First-principles data

tetragonal Ge3La2Mn2Si (space group #119); DFT-r2SCAN; volume: 20.9 Å³ per atom
TlVMo3S8 (space group R-3m); DFT-r2SCAN; volume: 22.6 Å³ per atom
quartz-type AlAsO4; DFT-PBE; volume: 14.5 Å³ per atom; vs experiment: volume = 13.66 Å³/atom (diffraction)
orthorhombic Cl3MnTl (space group #62); r2SCAN+U; volume: 25.5 Å³ per atom
CsGeI3 (space group R3m); DFT-PBE; volume: 45.8 Å³ per atom; vs experiment: volume = 42.79 Å³/atom (293 K, diffraction)
AgNi2Cl7 (space group P-3); DFT-r2SCAN; volume: 24.1 Å³ per atom
tetragonal AuCNaO3 (space group #124); DFT-r2SCAN; volume: 20.2 Å³ per atom
monoclinic BRbS3 (space group #14); DFT-r2SCAN; volume: 23.9 Å³ per atom; vs experiment: volume = 23.33 Å³/atom (diffraction)
tetragonal AlFe2V (space group #123); DFT-r2SCAN; volume: 11.3 Å³ per atom
orthorhombic Co7FeMn4Si4 (space group #25); DFT-r2SCAN; volume: 11.0 Å³ per atom
orthorhombic KNiS3Ta (space group #63); DFT-PBE; volume: 20.1 Å³ per atom
trigonal K2O8TiV2 (space group #164); r2SCAN+rVV10; volume: 17.2 Å³ per atom